Computed values

Within r²SCAN, Ba2Sr2BeO5 (P-3m1) is found to have an atomic volume of 18.3 Å3/atom. Within r²SCAN, Mo2O5 (C2/c) is found to have an atomic volume of 11.6 Å3/atom. Within r2SCAN+U, Ag4Cu3F10 (Immm) is found to have an atomic volume of 13.0 Å3/atom. Within optB86b-vdW, CoHf2Se6 (P-3m1) is found to have an atomic volume of 22.5 Å3/atom. TmTe (P63/mmc) was studied in r²SCAN, where its atomic volume equals 28.1 Å3/atom. Measurements on TmTe (Fm-3m) find a volume of 31.95 Å³/atom (diffraction). BiMnF6 (P21/m) was studied in r2SCAN+U+rVV10, where its atomic volume equals 13.0 Å3/atom. V3Fe5Zn2 (P4/mmm) was studied in r²SCAN, where its atomic volume equals 12.7 Å3/atom. Within r2SCAN+rVV10, CuAuTa2Se5 (P21/m) is found to have an atomic volume of 21.4 Å3/atom. UReO6 (P-3) was studied in r²SCAN, where its atomic volume equals 14.4 Å3/atom. YAg2ScO4 (R-3m) (no spin) was studied in r²SCAN, where its atomic volume equals 15.2 Å3/atom. Within r2SCAN+rVV10, GaNbSbO5 (P-1) is found to have an atomic volume of 12.7 Å3/atom. Sc3TiN4 (Cmmm) was studied in r²SCAN, where its atomic volume equals 10.8 Å3/atom. Within r²SCAN, TiTcO4 (Cmmm) is found to have an atomic volume of 10.8 Å3/atom. Cu3Ru2Ta2O12 (Pn-3) was studied in r2SCAN+U, where its atomic volume equals 10.9 Å3/atom. HfZr2C (Cm) was studied in r²SCAN, where its atomic volume equals 18.4 Å3/atom. Ti3WN6 (Ia-3) was studied in r²SCAN, where its atomic volume equals 10.6 Å3/atom. Ca2W2O7 (I41/a) was studied in r2SCAN+U, where its atomic volume equals 12.7 Å3/atom. C7HN (Pnma) was studied in r²SCAN, where its atomic volume equals 9.7 Å3/atom. Pd3S4 (Fd-3m) was studied in r²SCAN, where its atomic volume equals 18.1 Å3/atom. In2SiO5 (C2/c) was studied in r²SCAN, where its atomic volume equals 12.5 Å3/atom. Au2GeMoO6 (C2/m) was studied in r²SCAN, where its atomic volume equals 15.6 Å3/atom. Within r2SCAN+rVV10, Cu2Te (Pbcm) (no spin) is found to have an atomic volume of 17.1 Å3/atom. BiGeS4 (P1) (no spin) was studied in r2SCAN+rVV10, where its atomic volume equals 25.7 Å3/atom. V2Pd3Au (Cm) was studied in r²SCAN, where its atomic volume equals 14.9 Å3/atom. Within r²SCAN, ordered Sn0.7Ge0.3 (I4/mmm) is found to have an atomic volume of 25.7 Å3/atom. La2Mg2Te5 (P-4m2) was studied in r2SCAN+rVV10, where its atomic volume equals 34.6 Å3/atom. Within r²SCAN, ScAgC (P4/mmm) is found to have an atomic volume of 14.6 Å3/atom. YMgAsS (P3m1) was studied in r2SCAN+rVV10, where its atomic volume equals 24.3 Å3/atom. Within r²SCAN, Tc7SiO24 (Pm-3m) is found to have an atomic volume of 12.7 Å3/atom. Within r2SCAN+U+rVV10, rutile-type VF2 is found to have an atomic volume of 12.4 Å3/atom. In the lab, it shows a volume of 12.44 Å³/atom (diffraction). IrAg (Pmmn) was studied in r²SCAN, where its atomic volume equals 15.6 Å3/atom. ordered W0.5Mo0.5S4 (Pc) was studied in r2SCAN+D4, where its atomic volume equals 23.4 Å3/atom.